Computed values

1. NaInClBr (space group P4mm): HSE06@PBE calculated minimum direct energy gap 3.325 eV
2. BeAg₄O₆ (space group R3̄m): PBE (remark: doubtful: the gap is so narrow that the bands may be crossed or inverted) calculated minimum direct energy gap 0.193 eV
3. HgInGaTe4 (space group I-4): PBEsol calculated minimum direct energy gap 0.532 eV
4. zinc blende indium monoarsenide, +4.5% shear deformation between [001] and [110]: PBE0 (remark: doubtful: the step to a band edge, which was taken from another method's bands, may not hold here) calculated minimum direct energy gap 0.610 eV [lab value: unstrained InAs (zincblende, F-43m): band gap 0.35 eV (300 K)]
5. Zn₂NI, sheet: PBE0@PBE calculated minimum direct energy gap 2.438 eV
6. In₃GaSe₂S₂ (space group P3m1), (0001) biaxial strain, ε = +1.5%: HSE06@PBE calculated minimum direct energy gap 0.997 eV
7. W₂Mo₂Se₅Te₃ (space group P3m1), [112̄0] axis strained uniaxially by -1%: rev-vdW-DF2 calculated minimum direct energy gap 0.667 eV
8. SnSc₂Se₄, sheet: HSE06 calculated minimum direct energy gap 1.286 eV
9. PbPSe₃, sheet, same cell size and shape as PbPTe₃: r2SCAN (remark: doubtful) calculated minimum direct energy gap 1.278 eV
10. zirconium titanate (space group Cmmm): PBE0 calculated minimum direct energy gap 4.686 eV [lab value: ZrTiO4 (alloy, Pbcn): band gap 3.65 eV (diffuse reflectance at room temperature)]
11. hafnium dioxide (space group P4₂/nmc), (001) biaxial strain, ε = +0.75%: HSE06@PBE calculated minimum direct energy gap 6.529 eV [lab value: unstrained HfO2 (monoclinic, P21/c): smallest direct gap 5.61 eV (powder, 300 K, diffuse reflectance)]
12. Li₂PbMgP₂O₈ (space group P3̄): HSE06@PBE calculated minimum direct energy gap 6.484 eV
13. SrCaHf₂O₆ (space group I4̄2m), (001) biaxial strain, ε = -3.6%: r2SCAN calculated minimum direct energy gap 4.743 eV
14. aurous chloride, sheet, +1% in-plane biaxial strain: PBE+D3 calculated minimum direct energy gap 2.202 eV
15. ZnCd5Se5Te (space group Cm): PBEsol calculated minimum direct energy gap 0.373 eV
16. TiWO₅ (space group Amm2), (010) biaxial strain, ε = -1.5%: LDA (remark: doubtful: the cells may differ in a second way, such as a distortion that only some of them made, so their differences needn't come from the stated change) calculated minimum direct energy gap 1.385 eV
17. Si2GeO6 (space group C222), -2.4% biaxial strain in the (001) plane: SCAN calculated minimum direct energy gap 5.211 eV
18. In₃AlSb₄ (space group Pmm2): LAK calculated minimum direct energy gap 0.454 eV
19. Li₂SrNb₂O₇ (space group I4/mmm), (001) biaxial strain, ε = +2%: PBE calculated minimum direct energy gap 1.979 eV
20. GeSi2 (space group Imma), at 1.5 GPa: GW (G0W0 from PBEsol) calculated minimum direct energy gap 1.389 eV
21. rutile GeO2 (space group P42/mnm): PBE calculated minimum direct energy gap 1.516 eV [lab value: band gap 4.68 eV (rutile, 10 K, optical absorption)]
22. SiC (space group P3m1), +1% uniaxial strain along [0001]: r2SCAN calculated minimum direct energy gap 3.295 eV [lab value: unstrained SiC (3C, F-43m): smallest direct gap 6.0 eV (298 K)]
23. hafnium zirconate (space group Pc), +2% biaxial strain in (100), no Poisson relaxation: PBEsol calculated minimum direct energy gap 3.730 eV
24. Bi₃SbTe₆ (space group R3m), (0001) biaxial strain, ε = -1%: HSE03 calculated minimum direct energy gap 0.631 eV